Calculated properties

## Nb3Rh [No. 225]
DFT-HSE06 results
volume: 16.5 Å³ per atom
lab value: Nb3Rh (Pm-3n): volume = 16.73 Å³/atom (diffraction)

## Au2CrInO4 [C2/m]
PET-OMat-S (machine-learned potential) results
remark: not the ground state
elastic Debye temperature: 284.7 K

## Nb3In [P4/mmm]
PET-OMat-S (machine-learned potential) results
energy of formation: -0.02 eV per atom

## BaCaPBr [No. 160]
DFT-PBEsol results
shear modulus (Hill average): 17.95 GPa
Young's modulus (Hill average): 45.64 GPa
elastic constant C11: 60.85 GPa
elastic constant C12: 21.42 GPa
elastic constant C13: 21.68 GPa